DFT results

When Sr2Ag2PtO2Se2 (space group I4/mmm, #139) is calculated with PET-OMat-S (machine-learned potential), the incompressibility is 70 GPa. We ran N12 on Sr2Pt4AgP3 (space group P-4m2, #115) and found that its formation energy per atom is -0.64 eV per atom. We ran PET-OMat-S (machine-learned potential) on GaB2As3 (space group P6_3mc, #186) (-0.5% biaxial strain in the (0001) plane) and found that its strain energy E_s is 0.519 meV per atom and its mean in-plane stress (negative in compression) is -0.995 GPa. We ran PBEsol on SrNiO3 (space group P63mc) and found that its incompressibility is 83 GPa. We ran PBEsol on ε-Ti2N (space group P42/mnm) (-4.5% uniaxial strain along [001], other dimensions held) and found that its DOS within ~0.2 eV of E_F is 0.460 states/eV per atom, its strain energy E_s is 38.65 meV per atom and its uniaxial stress σ (positive in tension) is -23.96 GPa. We ran HSE06+D3 on Zr2TiS3Se3 (space group R3, #146) (+0.5% uniaxial strain along [11-20]) and found that its mean strain normal to the load axis is -0.095 %. We ran r2SCAN on Hg3RbNa2BiAs (space group P3m1, #156) and found that its mass density is 6.816 g/cc, its average nearest-neighbor distance ⟨d_NN⟩ is 3.031 angstrom, its a is 5.069 angstrom, its lattice constant c is 11.14 angstrom and its avg. NN distance at the Hg site (11 neighbors) is 3.390 angstrom. We ran HSE06 on Nb2MoAu2 (space group I4/mmm) and found that its computed band gap is 0.00 eV. We ran PBEsol on Pb2Cd3SnTe6 (space group P3m1, #156) and found that its modulus of rigidity (Hill average) is 22.66 GPa, its Young's modulus E in the Hill approximation is 59.14 GPa, its elastic constant C11 is 77.54 GPa, its elastic constant C12 is 34.03 GPa, its elastic constant C13 is 39.59 GPa and its elastic constant C33 is 73.53 GPa. We ran PET-OMat-S (machine-learned potential) on NiTe5 (space group Cmmm) and found that its formation energy per atom is -0.03 eV per atom. When NaAgC2N2 (space group R-3m, #166) is calculated with r2SCAN, the volume per atom is 17.0 Å3/atom. In the lab, NaAgC2N2 (C2/c) shows a volume of 17.61 Å³/atom (diffraction). We ran PET-OMat-S (machine-learned potential) on Ni3PtAu2Cu9 (space group Cm) and found that its min. optical phonon freq. at Γ (imag. as negative) is 54.33 cm^-1. We ran PBEsol on TaNbMo2 (space group Pmmm) (-2% biaxial strain in the (010) plane) (remark: without LO-TO splitting) and found that its highest optical phonon frequency at Γ is 271 cm^-1. When CdHgSSe (space group Ima2, #46) is calculated with LDA, the modulus of rigidity (Hill average) is 13.83 GPa, the Young's modulus E in the Hill approximation is 38.63 GPa, the ω_max(Γ) of the simulation cell is 286.6 cm^-1, the energy per atom referenced to the Pmm2 atomic arrangement is 0.099 meV per atom, the ν_VRH is 0.396 and the longitudinal wave velocity of the polycrystalline aggregate is 3.474 km/s. We ran rev-vdW-DF2 on BaIn2O4 (space group I4/mmm, #139) (on the lattice of SrIn2O4) and found that its computed minimum direct band gap is 1.027 eV. Measurements on unstrained BaIn2O4 (monoclinic, P21/c) find a band gap of 2.8 eV (powder, diffuse reflectance). When Li2HPSe4 (space group P1, #1) is calculated with HSE06, the computed minimum direct band gap is 2.831 eV. When Sc4AsS4 (space group C2/m) (+4.5% uniaxial strain along [100], other dimensions held) is calculated with PBEsol, the computed band gap is 0.00 eV. When 36H-SiC (+4.5% uniaxial strain along [0001], other dimensions held) is calculated with LDA, the computed minimum direct band gap is 2.869 eV. As measured, unstrained SiC (cubic, F-43m) has a smallest direct gap of 6.0 eV (300 K). We ran PBEsol on HfAu2 (space group I4/mmm, #139) (at 6 GPa) and found that its DOS within ~0.2 eV of E_F is 0.459 states/eV per atom and its average Fermi velocity is 2.988 10⁵ m/s. When Re2Co2Pd2GaAl (space group P-4m2, #115) is calculated with r2SCAN, the formation energy per atom is 0.04 eV per atom. We ran r2SCAN on Cd2Zr3O8 (space group C2/m) (+1.5% biaxial strain in the (010) plane, other dimensions held) and found that its strain energy E_s is 4.948 meV per atom and its mean in-plane stress (negative in compression) is 3.914 GPa. When Ga5N4As (space group R3m, #160) is calculated with PBEsol, the volume per atom is 13.2 Å3/atom. We ran N12-SX on Ni2Mo2Si3Ge (space group P4mm) and found that its computed band gap is 0.00 eV. We ran PBEsol on La2MnPt3As4 (space group P-4m2, #115) (spins alternating (100) planes) and found that its volume per atom is 19.1 Å3/atom.